BiSbAs₂O₁₀ (space group P1̄), -1% equibiaxial strain in (100) by WC => mean electron mass 0.70 m_e
strontium lutetium aluminum germanide SrLuAl₄Ge₄ (space group P2/m), +2.4% equibiaxial strain in (001) by PBEsol => density of states within about 0.2 eV of the Fermi level 0.249 states/eV per atom
tetracalcium trialuminate (Ca₄Al₆O₁₃) (space group I4̄3m), biaxially strained by -3% in the (001) plane, cell otherwise fixed by PBE => hole mass (harmonic mean over directions) 3.972 m_e, mean in-plane stress, positive in tension -6.918 GPa
LuGa2AlO6 (space group Cm) by MACE-MPA-0+D3(BJ) (machine-learned potential) => volume 11.7 Å³/atom
rocksalt lead telluride (space group Fm3̄m), +2% strain along [001], no Poisson relaxation by PET-OMAD-S (machine-learned potential) => energy relative to the unstrained cell 4.209 meV/atom, uniaxial stress, positive in tension 1.925 GPa
GaAl₂BN₄ (space group P3m1) by PBE0@PBE => theoretical band gap 5.50 eV
ordered Pt₂Ge₀.₂₅Si₀.₇₅ (space group P2/m), +1% equibiaxial strain in (001) by PBEsol => longest distance from Si to its first shell of neighbours 2.501 Å, strain normal to the (001) plane -0.993 %
mercury zinc telluride HgZn₅Te₆ (space group Cm) by r2SCAN => hole mass (harmonic mean over directions) 0.198 m_e
h-boron nitride, under an applied pressure of 1.5 GPa by LDA => volume 8.2 Å³/atom; vs lab value: BN (P63/mmc) at ambient pressure: volume 9.04 Å³/atom (diffraction)
Na₃Cl₂Br (space group P6̄m2) by GW (G0W0@PBE) => theoretical smallest direct gap 6.487 eV
W₂Mo₂S₇Se (space group Pm) by r²SCAN+D3(BJ) => energy of formation -0.98 eV/atom
rubidium silver sulfide RbAgS (space group P4/nmm) by PBEsol => energy of formation -0.61 eV/atom
lead germanide PbGe₉ (space group R3m) by WC => density of states within about 0.2 eV of the Fermi level 0.089 states/eV per atom
WReS₂Se₂ (space group Pm) by r2SCAN (remark: doubtful: it includes the strain energy of another functional's geometry) => energy of formation -0.48 eV/atom
titanium tungsten silicide TiWSi₄ (space group F222) by PBEsol => energy of formation -0.53 eV/atom
tantalum vanadium nitride TaVN₂ (space group P6̄m2), -2% equibiaxial strain in (0001) by PET-OMAD-S (machine-learned potential) => energy relative to the unstrained cell 17.00 meV/atom, mean in-plane stress, positive in tension -14.67 GPa
NiAg intermetallic (space group P6̄m2) by EAM (force field) => elastic constant C44 31.63 GPa
gallium phosphide (GaP) (space group P6₃/mmc), under an applied pressure of 1.5 GPa by GFN1-xTB (tight binding) => elastic constant C44 3.29 GPa, Poisson's ratio (Hill average) 0.325; vs lab value: GaP (F-43m) at ambient pressure: Poisson's ratio 0.244 (isotropic average of measured elastic constants)
sodium tantalum niobium oxide Na₂TaNbO₆ (space group R3) by HSE06@PBE => theoretical band gap 4.51 eV
lead phosphide Pb₄P (space group I4/mmm) by PET-MAD-S 1.6 (machine-learned potential) => volume 28.9 Å³/atom
PZT 50/50 (Pb₂ZrTiO₆) (space group P4mm) by AM05 (remark: doubtful: it includes the strain energy of another functional's geometry) => energy relative to the P4/mmm structure -30.11 meV/atom
RhCoAl₂ intermetallic (space group Fm3̄m) by PBEsol (remark: without LO-TO splitting) => top optical phonon 349 cm-1
CuAu-ordered Al₀.₅Ga₀.₅N (space group P4̄m2) by PET-OMAD-S (machine-learned potential) => lowest optical phonon at the zone centre (negative if imaginary) 245.2 cm⁻¹
copper zinc chromium oxide CuZnCr₄O₈ (space group F4̄3m) by PBE+U => energy of formation -2.09 eV/atom